Computed values

## TaNbC2 (P-6m2)
GGA-PBE results
formation energy: -0.53 eV/atom

## SiCO4(110) (C2221), 13.5 Å thin film
HSE results
calculated smallest direct gap: 5.082 eV

## rock-salt lithium bromide(001) (Fm-3m), 13.8 Å thin film
r²SCAN results
surface energy: 0.16 J/m2

## ScAlP2 (P3m1)
PET-OMat-S+D3(BJ) (machine-learned potential) results
shear modulus (Hill average): 12.42 GPa
Young's modulus (Hill average): 35.27 GPa
elastic constant C11: 96.29 GPa
elastic constant C12: 54.91 GPa
elastic constant C13: 62.33 GPa
elastic constant C33: 108.9 GPa

## HfZr3Nb2C3N3 (Pm)
GGA-PBE results
formation energy: -1.28 eV/atom

## MgCr2O4 (I41/amd)
GGA-PBEsol results
lattice constant a: 5.927 Å
lattice constant c: 8.109 Å
measured: a = 5.896, c = 8.321 Å (10 K, high-resolution neutron powder diffraction)

## Pb4TeSSe2(110) (P4mm), 9.2 Å thin film
HSE results
calculated band gap: 0.99 eV

## PbSbS2Br(100) (C2/m), 13.7 Å thin film
PBE0@PBE results
calculated smallest direct gap: 2.386 eV

## fcc calcium(110), 7.8 Å thin film
GGA-PBE results
surface energy: 0.53 J/m2

## InScO3 (P63/mmc), neutral oxygen vacancy (4-fold site), 30-atom supercell
GGA-PBEsol results
calculated widest gap near the Fermi level: 1.163 eV
calculated gap between filled and empty levels: 0.641 eV

## Zr3TiN4 (P4/mmm), biaxially strained by +0.75% in the (001) plane
GGA-PBE results
lattice constant a: 3.228 Å
lattice constant c: 9.014 Å

## Nb4WCN4 (P3m1), sulfur-for-nitrogen substitution (site 2 of 4), 1 in every 16 substituted
PET-OMat-S (machine-learned potential) results
substitution energy: 2.41 eV

## rhombohedral sodium niobium oxide (R3c)
r²SCAN+D3(BJ)-ATM results
calculated widest gap near the Fermi level: 3.267 eV
calculated gap between filled and empty levels: 3.267 eV
measured: NaNbO3 (orthorhombic perovskite, Pbcm): band gap 3.45 eV

## LiTiO2 (P4/mmm)
GGA-PBE results
lattice constant a: 2.970 Å
lattice constant c: 3.977 Å

## Ge2Si (Pmn21), antimony-for-germanium substitution (next to 3 Ge and 1 Si), 1 in every 16 substituted
optB88-vdW results
remark: doubtful: it includes the strain energy of another functional's geometry
substitution energy: 1.00 eV

## chalcopyrite CuInSe2 (I-42d), neutral In vacancy, 32-atom cell
r²SCAN results
calculated widest gap near the Fermi level: 0.265 eV
calculated gap between filled and empty levels: 0.000 eV
measured: undoped CuInSe2 (chalcopyrite, I-42d): band gap 1.0 eV (direct)